Rb3TaO8 (I-42m): calculated and measured properties

Lattice constant c: calculated: DFT (r2SCAN) 7.969 Å; DFT-PBEsol 7.962 Å; DFT (LDA) 7.654 Å | measured: 8.07 Å (K3CrO8 type)
Lattice constant a: calculated: DFT-PBEsol 7.063 Å; DFT (LDA) 6.927 Å; DFT (r2SCAN) 7.102 Å | measured: 7.063 Å (powder X-ray diffraction); 7.06 Å (K3CrO8 type); 7.05 Å (powder, X-ray diffraction)
Highest zone-center phonon (calculated without LO-TO splitting): calculated: PET-OMAD-S (machine-learned potential) 884.6 cm⁻¹; DFT (r2SCAN) 901 cm⁻¹; DFT-PBEsol 903.4 cm⁻¹ | measured: 831 cm⁻¹ (powder, room-temperature Raman)
Volume: calculated: MACE-MPA-0 (machine-learned potential) 17.84 Å³/atom; DFT-PBEsol 16.55 Å³/atom; optB86b-vdW 16.59 Å³/atom; PBEsol+U 16.43 Å³/atom; PET-OMAD-S (machine-learned potential) 16.52 Å³/atom; SevenNet-l3i5+D3(BJ) (machine-learned potential) 16.98 Å³/atom; DFT (LDA) 15.27 Å³/atom; hybrid DFT (HSE06) 17.33 Å³/atom; r²SCAN+rVV10 16.22 Å³/atom; PET-MAD-S 1.6 (machine-learned potential) 16.73 Å³/atom; vdW-DF-cx 16.8 Å³/atom; PET-OMat-S (machine-learned potential) 17.65 Å³/atom; DFT (r2SCAN) 16.74 Å³/atom; WC 16.27 Å³/atom | measured: 16.76 Å³/atom (diffraction)